Computed values

compound  symmetry  case  method  remark  result  expt.
Tl2ZnI4  P21  -  GGA-PBE  -  lattice parameter along the a axis 7.980 Å; cell parameter along the b axis 8.318 Å; cell length c 9.550 Å; ρ 5.397 g/cm³; mean nearest-neighbour distance 2.890 Å; conventional-cell β 107.6 °  a = 7.661, b = 7.971 Å (diffraction, on the paper's own axes)
ordered IrAl0.5Ga0.5  P4/mmm  -  GGA-PBE  doubtful: it includes the strain energy of another functional's geometry  energy of mixing ΔE_mix (reference states: IrGa and IrAl, both in space group Pm-3m) 12.16 meV per atom  -
CuO (cupric oxide)  P6_3mc  (10-10) surface plane, 8.1 Å film  DFT-LDA  -  E_vac − EF 6.1 eV  CuO (C2/c): work function 5.34 eV (photoemission)
ordered KCl0.5Br0.5  R-3m  (11-20) surface plane, 4.4 Å film  GGA-PBE  -  surface formation energy 0.2 J/m2  -
beta-silicon nitride  -  neutral native N interstitial, 28-atom cell  GGA-PBE  -  largest host-atom relaxation distance 0.803 Å  -
Ni1 Pt1 Si2  -  (110) slab, about 9 Å thick, with Ru for the outermost Ni  GGA-PBEsol  -  mean nearest-neighbour distance 2.355 Å; separation of the outermost nuclei along the surface normal 7.261 Å; distance from a substituent to the closest unsubstituted atom of the slab 2.340 Å  -
B1 lanthanum antimonide  -  -  r²SCAN  -  electronic density of states near the Fermi level (within about 0.4 eV) 0.106 states/eV per atom  -
BaCu2PAs  I4mm  (100) surface, 4.1 Å film  DFT-LDA  -  E_vac − EF 4.8 eV  -